Computed values

WTiO4 [P2/c, no. 13] by DFT-LDA (remark: doubtful: it includes the strain energy of another functional's geometry) -> formation energy from the elements -2.8 eV atom⁻¹
PtNiSi4 [R-3m, no. 166] by DFT (PBEsol) -> formation energy from the elements -0.4 eV atom⁻¹
BaSrRuTiO6 [F-43m, no. 216] by DFT (PBE) -> formation energy from the elements -2.5 eV atom⁻¹
TiNbSi4 [P21/m, no. 11] by PET-MAD-S 1.6 (machine-learned potential) -> formation energy from the elements -0.5 eV atom⁻¹
antimony telluroiodide [P21/c, no. 14] by PBE+D3(BJ) -> formation energy from the elements -0.3 eV atom⁻¹ [expt.: SbTeI (C2/m): formation enthalpy = -55.9 kJ/mol, or -0.193 eV per atom (at 298 K, by electromotive force measurements)]
MnFeNi6 [P4/mmm, no. 123] by DFT (PBE) -> formation energy from the elements -0.1 eV atom⁻¹
Al4GaB7N12 [P3m1] by DFT (r2SCAN) -> formation energy from the elements -1.0 eV atom⁻¹
Y2Ga3N5 [I4/mmm] by DFT (PBE) -> formation energy from the elements -0.6 eV atom⁻¹
Nb3W3Co6Pt [Cm] by AM05 (remark: doubtful: it includes the strain energy of another functional's geometry) -> formation energy from the elements -0.2 eV atom⁻¹
Ti3AlB [Pm-3m, no. 221] by DFT (PBE) -> formation energy from the elements -0.4 eV atom⁻¹
NbSnC2 [R3m] by PET-OMAD-S (machine-learned potential) -> formation energy from the elements 0.5 eV atom⁻¹
MgMnSe2 [Cm, no. 8] by PET-OMat-S+D3(BJ) (machine-learned potential) -> formation energy from the elements -0.8 eV atom⁻¹
B2 NiGa [Pm-3m] by PET-OMat-S (machine-learned potential) -> formation energy from the elements -0.4 eV atom⁻¹ [expt.: formation enthalpy = -89.81 kJ/mol (powder, 298 K, direct synthesis calorimetry)]
AlTiNbO6 [P42nm, no. 102] by DFT (PBE) (remark: doubtful: it includes the strain energy of another functional's geometry) -> formation energy from the elements -2.8 eV atom⁻¹
Ru4HfTaSi4 [P4/mmm, no. 123] by DFT (r2SCAN) -> formation energy from the elements -0.6 eV atom⁻¹
Cd4Pb2S3Se3 [P3m1, no. 156] by revTPSS (remark: doubtful: it includes the strain energy of another functional's geometry) -> formation energy from the elements -0.4 eV atom⁻¹